{"compound": "hexagonal close-packed La", "system": "at 8 GPa", "method": "WC", "mean Fermi velocity [10⁵ m/s]": 4.592}
{"compound": "Nb2TiC3", "space_group": "P-3m1", "method": "SevenNet-0 (machine-learned potential)", "formation energy [eV per atom]": -0.67}
{"compound": "O3-NaScO2", "space_group": "R-3m", "method": "DFT (r2SCAN)", "mean electron effective mass [electron masses]": 1.16}
{"compound": "face-centered cubic Au", "system": "-1% biaxial strain in the (001) plane", "experimental value": "unstrained Au (Fm-3m): electron–phonon coupling constant = 0.13 (femtosecond pump-probe reflectivity); unstrained Au (fcc, Fm-3m): resistivity = 2.4 μΩ cm (293 K), resistivity = 2.2 μΩ cm (293 K)", "method": "DFT (PBEsol)", "resistivity from phonons at 300 K (in the basal plane) [μΩ cm]": 2.357, "resistivity from phonons at 300 K (along c) [μΩ cm]": 2.407, "electron-phonon coupling constant λ": 0.164, "electrons' mean free path at 300 K [nm]": 36.60}
{"compound": "rock salt ClCs", "space_group": "Fm-3m", "experimental value": "ClCs (ClCs type, Pm-3m): band gap = 8.3 eV (mostly low-temperature values)", "method": "GW (G0W0 from PBE)", "calculated band gap [eV]": 7.65}
{"compound": "B2Sc", "space_group": "P6/mmm", "system": "on the lattice of YB2", "experimental value": "unstrained B2Sc (P6/mmm): Debye temperature = 790 K (calorimetric)", "method": "PET-OMAD-S (machine-learned potential)", "elastic constant C44 [GPa]": 89.83, "Poisson's ratio (Hill average)": 0.042, "longitudinal speed of sound in a polycrystal [km/s]": 8.842, "transverse speed of sound in a polycrystal [km/s]": 6.114, "elastic Debye temperature [K]": 869.0}
{"compound": "chalcopyrite AsGa2P", "space_group": "I-42d", "method": "DFT (PBEsol)", "shear modulus (Hill average) [GPa]": 48.15, "Young's modulus (Hill average) [GPa]": 119.6, "elastic constant C11 [GPa]": 122.3, "elastic constant C12 [GPa]": 54.93, "elastic constant C13 [GPa]": 54.94}
{"compound": "NiSc", "space_group": "Pm-3m", "experimental value": "volume = 15.94 Å³/atom (diffraction)", "method": "DFT (LDA)", "volume [Å³ per atom]": 14.6}
{"compound": "calcite-type BO3Sc", "system": "at 1.5 GPa", "method": "DFT (PBEsol)", "change in volume [%]": -0.880}
{"compound": "NiAs-type ScTe", "method": "DFT (r2SCAN)", "resistivity at 300 K [μΩ cm]": 44.5}
{"compound": "InN2Sc", "space_group": "P4/mmm", "system": "+1.8% shear strain between [001] and [110]", "method": "DFT (r2SCAN)", "calculated band gap [eV]": 0.98}
{"compound": "LiBaF3", "space_group": "Pm-3m", "system": "at 4 GPa", "experimental value": "LiBaF3 (Pm-3m) at ambient pressure: optical gap = 10.08 eV (single crystal, VUV absorption edge)", "method": "PBE0@PBE", "calculated band gap [eV]": 9.75}